Computed values

NbPt2Se6 (space group C2/m); r2SCAN+rVV10; N(E) within ~0.2 eV of E_F 0.570 states/eV per atom
Cu2S (space group P43212), +1% uniaxial strain along [110]; DFT (r2SCAN); volume per atom 15 Å^3/atom [experiment: unstrained Cu2S (P43212): volume 15.02 Å³/atom (diffraction)]
Ag2AlGaSe4 (space group I-4); DFT (PBEsol); ΔE_f -0.5 eV/atom
AuCdSn2 (space group P-3m1), +3% biaxial strain in the (10-10) plane, other dimensions held; DFT (PBEsol); ⟨d_NN⟩ 2.867 Å; smallest first-neighbour distance of tin 2.860 Å; longest Sn bond length in the first coordination shell 3.161 Å